ScAgCr2O8 in I-4m2, neutral O vacancy (3-fold site), 36-atom cell by r²SCAN → average outward displacement of the defect's nearest neighbors 0.015 angstrom, maximum host-atom displacement 1.857 angstrom
Pt2Ge in P31m by PBEsol → a 6.754 angstrom, unit cell dimension c 3.464 angstrom
orthorhombic Bi3InSe6 in #36, (110) surface, 8.9 Å film by HSE12s → theoretical band-gap energy 1.79 eV [experimental value: Bi1.5In0.5Se3 (alloy, R-3m): band gap 0.6 eV (film, optical)]
ZrTiO4 in P-421m by MACE-MPA-0 (machine-learned potential) → volume 12.0 Å3/atom
hexagonal Ni2PTe2 in #194, point defect Fe(Ni), 1 in 12 by r2SCAN+rVV10 → DOS near E_F (about ±0.4 eV) 0.534 states/eV per atom
monoclinic Hf2ZrAgN in #10, point defect C(N), 1 in 6 by r²SCAN → DOS near E_F (about ±0.4 eV) 0.467 states/eV per atom
hexagonal LaIrZn in #189 by MS-B86bl → DOS near E_F (about ±0.4 eV) 0.490 states/eV per atom
rhombohedral NbV3Te8 in #166, sheet, 1 layer by BEEF-vdW (remark: doubtful: it includes the strain energy of another functional's geometry) → heat of formation -0.25 eV/atom
monoclinic SrMn2F6 in #12 by r²SCAN (remark: not the ground state) → magnetic moment 1.11 μ_B/atom
orthorhombic Mg4Sn3 in #71, (100) surface, 8.1 Å film by r2SCAN+SOC → workfunction 3.59 eV
trigonal GaAlSeS in #156, sheet, 1 layer by r2SCAN+D3(BJ) (remark: doubtful) → electron affinity χ 3.31 eV
orthorhombic V3O7 (trivanadium heptoxide) in #59, point defect v(O)^0 (site 2 of 3), 40-atom cell by BEEF-vdW (remark: doubtful) → total spin magnetic moment of the cell 5.999 μB, highest spin moment of any atom 1.161 μB